Computed values

compound & space group & case & theory & remark & result & experiment \\
\hline
MoIr & R$\bar{3}$m & - & r2SCAN+rVV10 & - & E$_{form}$ -0.10 eV atom⁻¹ & - \\
La-123 (Ba$_{2}$LaCu$_{3}$O$_{7}$) & - & -1% biaxial strain parallel to (001) & GGA-PBEsol & doubtful & E$_{strain}$ 2.780 meV/atom; average in-plane normal stress (+ tensile, − compressive) -2.919 GPa & - \\
LiAg$_{2}$Cl$_{6}$ & P321 & - & GGA-PBE & - & density of states N(E) averaged over approximately E$_{F}$ ± 0.2 eV 0.560 states/eV per atom & - \\
CoNiSi4 & R-3m & +1% biaxial strain in the (0001) plane & LDA (VWN) & - & density of states N(E) averaged over approximately E$_{F}$ ± 0.2 eV 0.188 states/eV per atom & - \\
TiNiAl4 & Amm2 & - & GGA-PBE & - & V/N 14.7 Å³ per atom & - \\
FeNb$_{2}$VO$_{8}$ & Imm2 & - & PBE+U & - & magnetization M 0.25 μ_B/atom & - \\
BaSrTi$_{2}$O$_{6}$ & Fm$\bar{3}$m & +1.5% [110]/[001] shear strain & rigid-ion Morse (force field) & - & E$_{strain}$ 1.123 meV/atom; tangential stress 1.925 GPa & - \\
VN & Fm-3m & at 9 GPa & MACE-MPA-0 (machine-learned potential) & - & V/N 8.2 Å³ per atom & VN (Fm-3m) at ambient pressure: volume 8.77 Å³/atom (diffraction) \\